MS0 predicts that tetragonal ZrPbTe (space group P4/nmm, tetragonal) (lattice fixed to that of ZrGeTe) has a density of states within about 0.2 eV of the Fermi level of 0.273 states/eV per atom.
GGA-PBEsol gives trigonal Ru5Ge (space group P-3m1, trigonal) (remark: without LO-TO splitting) a highest zone-center phonon of 243 cm⁻¹.
SevenNet-0 (machine-learned potential) gives FeB-type MnB a volume of 8.3 Å³ per atom. As measured, MnB (Pnma) has a volume of 8.59 Å³/atom (300 K, diffraction).
PET-OMAD-S (machine-learned potential) gives rhombohedral Ga2Al3P3Sb2 (space group R3m, rhombohedral) a formation energy of -0.29 eV per atom.
HSE gives rhombohedral Pb5S2Se2Te (space group R3m, rhombohedral) (-1% [0001] uniaxial strain) a mean transverse strain of 0.335 %.
mBEEF gives cubic CaLaRh2 (space group Fm-3m, cubic) a density of states within about 0.2 eV of the Fermi level of 0.458 states/eV per atom and a mean Fermi velocity of 6.201 10⁵ m/s.
r²SCAN predicts that tetragonal In2Te5 (space group I4/m, tetragonal) (remark: doubtful) has an electron effective mass of 0.32 electron masses.
vdW-DF3-opt1 predicts that orthorhombic K2PtS2 (space group Cmc21, orthorhombic) (4 GPa) has a calculated band gap of 1.28 eV.
r²SCAN predicts that rhombohedral double perovskite Ba2BiSbO6 (under biaxial strain of +2% in the (0001) plane, other dimensions fixed) has a mean distance to the nearest neighbour of 2.215 Å.
HSE predicts that orthorhombic Ag3Al (space group Cmmm, orthorhombic) has a volume of 17.0 Å³ per atom.
GGA-PBEsol predicts that CaNiF6 (space group R-3) (+3% uniaxial strain along [1-100]) has an energy relative to the unstrained cell of 0.769 meV/atom and a uniaxial stress, positive in tension of 0.629 GPa.
PET-OMat-S (machine-learned potential) gives monoclinic Co3PdNi8 (space group C2/m, monoclinic) a transverse speed of sound in a polycrystal of 3.141 km/s and an elastic Debye temperature of 466.2 K.
LDA predicts that trigonal GaAl2NP2 (space group P3m1, trigonal) (ε_biax = -1% in the (0001) plane) has a calculated band gap of 0.00 eV.
r²SCAN predicts that tetragonal RbMgTlF4 (space group I4mm, tetragonal) has a lowest optical phonon at the zone centre (negative if imaginary) of 52.62 cm⁻¹, a mean electronic relative permittivity of 2.624, a long-wavelength refractive index (mean over directions) of 1.620 and a birefringence (extraordinary less ordinary index) of -0.055.
SevenNet-l3i5 (machine-learned potential) predicts that Na3CdF6 (space group R3) has a bulk modulus of 38 GPa.
v2-sregTM predicts that tetragonal Pd7In (space group I4/mmm, tetragonal) (+1% [100] uniaxial strain) has a density of states within about 0.2 eV of the Fermi level of 1.228 states/eV per atom.